Calculated properties

Crystal; Symmetry; Case; experiment; Functional; Computed energy gap [eV]
CrAs; I41md; on the lattice of VAs; unstrained CrAs (MnP type, Pnma): band gap 0 eV (a metal, no gap); HSE06 hybrid DFT; 0.00
tetragonal ZnFe2Si; P4/mmm; -; -; LDA (VWN); 0.00
orthorhombic CuTiB; Cmcm; -; -; LAK; 0.00
tetragonal Sn2Co2Ca; I4/mmm; -; -; DFT (PBEsol); 0.00
hexagonal AuAgNa2S2; P-6m2; -; -; HSE06 hybrid DFT; 0.00
post-perovskite MgGeO3; -; under 2 GPa pressure; MgGeO3 (Pbca) at ambient pressure: optical gap 5.68 eV (polycrystal, 295 K, diffuse reflectance); HSE06 hybrid DFT; 4.92
monoclinic As2O3; P21/m; -; As2O3 (monoclinic, P21/c): band gap 4.0 eV; r2SCAN+D3(BJ); 4.02
rhombohedral NbKO3; -; -2% (10-10) biaxial strain; -; GW (G0W0 from LDA); 3.11